Simulation summary

formula; space group; case; experiment; functional; result
zirconium silicate; P21, monoclinic; cell parameters taken from ZrTiO4; -; r2SCAN; "mean distance to the nearest neighbour 1.719 Å; mean distance from the Si site to its 7 nearest neighbours 2.132 Å"
selenium; P3121, trigonal; +1% equibiaxial strain in (0001); unstrained Se (P3121): volume = 26.10 Å³/atom (diffraction); vdW-DF2; volume 31.5 Å³ per atom
K2NiF4-type Sr2HfO4; -; at a pressure of 4 GPa; -; HSE06@PBE; calculated smallest direct gap 5.649 eV
tantalum; Im-3m, cubic; -; -; PBE; "density of states within about 0.2 eV of the Fermi level 1.356 states/eV per atom; mean Fermi velocity 5.852 10⁵ m/s"